Calculated properties

PET-OMat-S (machine-learned potential) predicts that CoCu [C2/m] has a bulk modulus of 168 GPa.
DFT (PBE) predicts that Au2O3 [Fdd2] (remark: doubtful: it includes the strain energy of another functional's geometry) has an energy of formation of -0.04 eV per atom. In the lab, it shows a formation enthalpy of -13 kJ/mol (powder, differential scanning calorimetry of thermal decomposition).
DFT (PBE) gives a (10-10) film of ZrN (about 8 Å thick, with Ti for the outermost Zr) a work function of 3.12 eV.
DFT (PBE) gives zinc-blende Si0.5Ge0.5 a bulk modulus of 74 GPa.